{"compound": "SrNiSn3 intermetallic", "space_group": "I4mm", "system": "(101)-oriented surface, spin polarization neglected", "method": "DFT (r2SCAN)", "surface energy [J/m2]": 0.7}
{"compound": "Sr3ZnAl4", "space_group": "Pmmn", "method": "DFT (r2SCAN)", "formation energy [eV/atom]": -0.3}
{"compound": "Sr5(PO4)3F (strontium fluoroapatite)", "space_group": "P63/m", "lab value": "volume = 14.05 Å³/atom (diffraction)", "method": "DFT (r2SCAN)", "volume [Å³/atom]": 14}
{"compound": "Ba2CuTeO6", "space_group": "C2/m", "method": "r2SCAN+U", "net magnetic moment [μB/atom]": 0.0}
{"compound": "BiTeBr (bismuth tellurium bromide)", "space_group": "P3m1", "lab value": "formation enthalpy = -127.2 kJ/mol (298 K, from decomposition vapour pressure data)", "method": "r2SCAN+D4", "formation energy [eV/atom]": -0.6}
{"compound": "thallium cadmium tin telluride (Tl2CdSnTe4)", "space_group": "I-42m", "system": "temperature: 900, bands: hse06, carriers: holes, doping: 19", "method": "AMSET without the carriers' screening of phonons (r2SCAN's bands fitted to HSE06's, with spin-orbit coupling)", "Seebeck coefficient with 10¹⁹ holes per cm³ at 900 K by AMSET [μV/K]": 333, "peak power factor with holes at 900 K by AMSET [μW/(cm K²)]": 4.1, "peak power factor with holes at 900 K by AMSET along the best axis [μW/(cm K²)]": 7.5, "ratio of the best axis's peak power factor with holes at 900 K by AMSET to the worst axis's at that doping": 11.9, "peak figure of merit with holes at 900 K for an assumed lattice": 0.31}
{"compound": "Sr3In4Pb intermetallic", "space_group": "Cmcm", "method": "DFT (r2SCAN)", "phonon-limited resistivity at 300 K [μΩ cm]": 75}
{"compound": "zirconium tungsten nitride (Zr3WN6)", "space_group": "Cmc21", "method": "DFT (r2SCAN)", "density [g/cm³]": 7.19, "energy above competing phases [meV/atom]": -11, "cohesive energy [eV/atom]": 6.79}
{"compound": "ScW2 intermetallic", "space_group": "Fd-3m", "system": "spin-orbit: if heavy", "method": "the bands' velocities (r2SCAN, with PBEsol's spin-orbit correction)", "plasma energy in r2SCAN, with any correction for spin-orbit coupling [eV]": 4.86}
{"compound": "yttrium tin selenide (Y3SnSe2)", "space_group": "P-3m1", "method": "DFT (r2SCAN)", "width of the hyperbolic range of photon energy [eV]": 0.00, "chroma C*": 4, "lightness L*": 65.7, "redness a*": 4, "yellowness b*": -1, "least plasma energy over polarisations [eV]": 2.70}
{"compound": "Zr2AsO2", "space_group": "I4/mmm", "method": "DFT (r2SCAN)", "density [g/cm³]": 6.62, "energy above competing phases [meV/atom]": 125, "cohesive energy [eV/atom]": 6.64}
{"compound": "Sr3GeBr2", "space_group": "Immm", "method": "hybrid DFT (HSE06)", "volume [Å³/atom]": 35}